{"compound": "Zn3SeTe2(100) surface", "space_group": "Imm2, no. 44", "system": "4.2 Å film", "method": "DFT (PBEsol)", "ionization energy [eV]": 5.5}
{"compound": "ScInN2", "space_group": "P4/mmm", "system": "(110) surface, 11.4 Å film", "method": "PBE+D2", "ionization energy [eV]": 3.8}
{"compound": "defect stannite zinc indium selenide(101) surface", "system": "5.1 Å film", "method": "PBE+D3", "ionization energy [eV]": 6.2}
{"compound": "Ge4H", "system": "nanosheet, with Br for the outermost H", "method": "DFT (PBE)", "ionization energy [eV]": 5.4}
{"compound": "SiGe3(11-20) surface", "space_group": "P3m1, no. 156", "system": "8.0 Å film, hydrogen-capped", "method": "DFT (r2SCAN)", "ionization energy [eV]": 4.9}
{"compound": "ZrSiC2", "space_group": "P63mc", "system": "(10-10) surface, 11.4 Å film", "method": "DFT-LDA", "ionization energy [eV]": 3.4}
{"compound": "Nb2AsP(010) surface", "space_group": "Imm2, no. 44", "system": "3.4 Å film", "method": "DFT (PBEsol)", "ionization energy [eV]": 4.9}
{"compound": "magnesium metagermanate ilmenite(0001) surface", "system": "18.3 Å film", "method": "DFT-LDA", "ionization energy [eV]": 6.0}
{"compound": "MgCd2Cl6", "space_group": "P-31m, no. 162", "system": "nanosheet, 1 layer", "method": "revPBE+D3(BJ)", "ionization energy [eV]": 8.0}
{"compound": "zinc-blende GaN", "space_group": "F-43m", "system": "(110) surface, 11.0 Å film", "method": "PBE0@PBE", "ionization energy [eV]": 6.9, "experiment": "GaN (P63mc): ionisation energy = 7.5 eV (p-type; sum of electron affinity and band gap)"}
{"compound": "ZnHgSeTe", "space_group": "R3m", "system": "(11-20) surface, 6.4 Å film", "method": "PBEsol+D3", "ionization energy [eV]": 5.3}
{"compound": "CdTe (cadmium(II) telluride)", "system": "(110) surface, 11.6 Å film", "method": "revPBE", "ionization energy [eV]": 5.1, "experiment": "ionisation energy = 5.78 eV ((110) face)"}
{"compound": "GeSb2Se2Te2", "space_group": "R3m", "system": "sheet, 1 layer", "method": "rev-vdW-DF2", "remark": "doubtful", "ionization energy [eV]": 5.1}
{"compound": "MoSSe", "space_group": "P63mc, no. 186", "system": "nanosheet, 2 layers", "method": "PBE+D3(BJ)", "remark": "doubtful", "ionization energy [eV]": 4.5}
{"compound": "Cs3BrI2", "space_group": "P4/mmm", "system": "(110) surface, 12.5 Å film", "method": "DFT (PBEsol)", "ionization energy [eV]": 5.1}
{"compound": "In2SeS", "system": "nanosheet", "method": "DFT (r2SCAN)", "remark": "doubtful", "ionization energy [eV]": 6.5}